{"formula": "C11b MoSi2", "expt.": "shear modulus 191 GPa, Young's modulus 405 GPa (ceramic, about 5% porosity), Poisson's ratio 0.15 (single crystal, ultrasonic pulse echo at room temperature), C11 417 GPa, C12 104.2 GPa, C13 83.8 GPa", "xc": "DFT-HSE06", "aggregate shear modulus [GPa]": 205, "Young's modulus (isotropic average) [GPa]": 474, "ν_iso": 0.157, "C11 [GPa]": 444, "C12 [GPa]": 123, "C13 [GPa]": 96.6}
{"formula": "rhombohedral K2MgC2O6", "sg": "R-3m", "xc": "LAK", "C33 [GPa]": 74.5, "C44 [GPa]": 11.1, "C66 [GPa]": 65.5}
{"formula": "vacancy-ordered double perovskite SnRb2Br6", "xc": "HSEsol", "ΔEf [eV per atom]": -1.33}
{"formula": "KSb5S8", "sg": "Pc", "expt.": "optical gap 1.82 eV (crystalline)", "xc": "LAK", "remark": "it relaxed far from the starting structure", "calculated band-gap energy [eV]": 1.96}
{"formula": "Ca2MgSi2O7", "sg": "P-421m", "expt.": "C33 151 GPa (295 K, piezoelectric resonance), C44 30 GPa (295 K, piezoelectric resonance), C66 54 GPa (295 K, piezoelectric resonance)", "xc": "revTPSS", "C33 [GPa]": 150, "C44 [GPa]": 25.8, "C66 [GPa]": 58.8}
{"formula": "delta-SnAu", "sg": "P6_3/mmc", "expt.": "a = 4.323, c = 5.517 Å (δ)", "xc": "vdW-DF-cx", "lattice parameter along the a axis [Å]": 4.337, "c [Å]": 5.589}
{"formula": "Heusler AlVMn2", "xc": "HSE06+D3", "volume per atom [A^3/atom]": 14.3}
{"formula": "monoclinic Sn2K2S5", "sg": "C2/c", "case": "on the r2SCAN+rVV10 structure", "xc": "G₀W₀@HSE06", "calculated minimum direct band gap [eV]": 3.19}